Measurements on TiSi (Pnma) find a formation enthalpy of -143 kJ/mol (mass spectrometry). Calculations on FeB-type TiSi in Pnma, No. 62 with DFT (r2SCAN) yield a formation energy from the elements of -0.80 eV/atom. With SevenNet-l3i5 (machine-learned potential), we obtain for a neutral Sb monovacancy in AlBNSb in R3m, No. 160 (relative to the pure elements, supercell of 28 atoms) an E_form of -0.23 eV. Calculations on a (110)-oriented CoNiGeSi surface in Pmm2, No. 25 (slab thickness = 4.4 Å) with DFT (PBEsol) yield a work function of 4.93 eV. With DFT (r2SCAN), we obtain for CaN2 in I4/mmm a density of states within about 0.4 eV of the Fermi energy of 0.455 states/eV per atom. Calculations on a (100)-oriented VIr3 surface in I4/mmm, No. 139 (slab thickness = 3.8 Å) with DFT (PBEsol) (remark: doubtful) yield a density of states within about 0.2 eV of the Fermi energy of 1.132 states/eV per atom. With PET-MAD-S 1.6 (machine-learned potential), we obtain for ordered In0.5Ga0.5N in R-3m, No. 166 a volume per atom of 11.0 Å³ per atom. With SevenNet-0 (machine-learned potential), we obtain for a (010)-oriented ordered Al0.4In0.2Ga0.4P0.6As0.4 surface in Cm, No. 8 (slab thickness = 8.0 Å) a surface energy of 0.61 J m⁻². With DFT (PBEsol), we obtain for a N-on-O substitution (next to 2 Hf) in ordered Hf0.5Zr0.5O2 in P-4m2, No. 115 (12.5% N-doped, under -1% (001) epitaxial strain) a total spin moment ms of the cell of 1 μB and a max. atomic spin moment ms of 0.524 μB. With PBE+D3(BJ), we obtain for a sheet of PtSeTe in P3m1 (1 layer) a cleaving energy of 0.86 J m⁻². Calculations on CdHgSSe in R3m (under -1.5% of biaxial strain in the (0001) plane (on the ordered crystal's own axes)) with DFT (PBEsol) yield a calculated energy gap between occupied and unoccupied states of 0.000 eV. With DFT (PBE), we obtain for a neutral B-on-Ni antisite in Ni2B in I4/mcm (24-atom cell) a density of states within about 0.4 eV of the Fermi energy of 0.526 states/eV per atom. Calculations on Cu2Al3 in P-3m1, No. 164 with PET-MAD-S 1.6 (machine-learned potential) yield a formation energy from the elements of -0.19 eV/atom. Calculations on a (11-20)-oriented NiPt surface in P-6m2, No. 187 (slab thickness = 5.4 Å) with vdW-DF-cx yield a work function of 5.05 eV. Calculations on an ultrathin sheet of ordered In0.5Ga0.5Te0.25Se0.75 with DFT (r2SCAN) (remark: doubtful) yield an ionization energy of 5.77 eV. With PBE+D3(BJ), we obtain for Janus PtSSe in P3m1 a volume per atom of 18.4 Å³ per atom. In the lab, SiO2 (amorphous) shows an ionisation energy of 9.4 eV. Calculations on a (0001)-oriented α-quartz SiO2 surface (slab thickness = 5.5 Å) with hybrid DFT (HSE06) yield an ionization energy of 9.45 eV. With DFT (r2SCAN), we obtain for a neutral P monovacancy in ordered Ta0.5Nb0.5As0.5P0.5 in Imm2, No. 44 (relative to the pure elements, supercell of 36 atoms) an E_form of 4.67 eV. With DFT (PBE), we obtain for the (11-20) surface of Ti2N in R-3m (6.0 Å film) (remark: doubtful: it includes the strain energy of another functional's geometry) a surface energy of 2.69 J m⁻². With DFT (LDA), we obtain for a (100)-oriented Te5Se surface in C2, No. 5 (slab thickness = 11.8 Å) a surface energy of 0.59 J m⁻². Calculations on the (010) surface of ZnSiS3 in Cc (5.6 Å film) with DFT (PBEsol) yield an electron affinity (EA) of 4.69 eV. Calculations on the (010) surface of CsO in Immm (6.4 Å film) with DFT (r2SCAN) yield an average nearest-neighbor distance ⟨dNN⟩ of 2.183 Å, a slab thickness between the outermost nuclei of 4.308 Å and a shortest nearest-neighbor distance of 1.510 Å. In experiments on InTe (P63/mmc), the band gap is 2.1 eV (film, 1 layer, scanning tunnelling spectroscopy). Calculations on a sheet of InTe in R3m (3 layers) with PBEsol+D3(BJ) yield a calculated Eg^dir of 0.715 eV. With DFT (PBE), we obtain for a neutral O vacancy (site 2 of 2) in GeSiO4 in C2221 (24-atom cell, from the pure elements) an E_form of 3.86 eV. Calculations on the (11-20) surface of RhCo in P-6m2 (8.0 Å film) with DFT (PBE) yield an average nearest-neighbor distance ⟨dNN⟩ of 2.486 Å, a slab thickness between the outermost nuclei of 6.676 Å and a shortest nearest-neighbor distance of 2.418 Å. With DFT (PBEsol), we obtain for a Zn-on-Ga substitution in Ga2S2Te in I41md, No. 109 (dopant: Zn, 25%) (remark: doubtful: the moment doesn't fit the electron count, so bands are partly filled on this k-mesh) a calculated maximum bandgap in the neighbourhood of the Fermi energy of 1.866 eV and a calculated energy gap between occupied and unoccupied states of 0.000 eV. Calculations on a (110)-oriented SiSe2 surface in I-42d, No. 122 (slab thickness = 8.5 Å) with HSE06@PBE yield an electron affinity (EA) of 4.02 eV. With DFT (PBEsol), we obtain for a (001)-oriented RuCoSi2 surface in P21, No. 4 (slab thickness = 13.7 Å) an average nearest-neighbor distance ⟨dNN⟩ of 2.323 Å, a slab thickness between the outermost nuclei of 12.13 Å and a shortest nearest-neighbor distance of 2.259 Å. With DFT (PBEsol), we obtain for a (001)-oriented TiGeSi surface in C2/c, No. 15 (slab thickness = 6.5 Å) a work function of 4.01 eV. With DFT (r2SCAN), we obtain for a (11-20)-oriented MnSb surface in P63/mmc, No. 194 (slab thickness = 8.0 Å) a surface energy of 0.87 J m⁻². Calculations on ordered Hf0.5Zr0.5Si0.5Ge0.5O4 in I-4, No. 82 with DFT (PBEsol) yield a me* of 1.67 mₑ. Experimentally, bulk ZnS (6H, P63mc) has a band gap of 3.84 eV. Calculations on a (10-10)-oriented 6H-ZnS surface in P63mc, No. 186 (slab thickness = 7.8 Å) with HSE06@PBE yield a calculated energy band gap of 1.99 eV. With DFT (r2SCAN), we obtain for a (010)-oriented ordered YGa0.5Al0.5N2 surface in Cm, No. 8 (slab thickness = 5.2 Å) an electron affinity (EA) of 2.27 eV.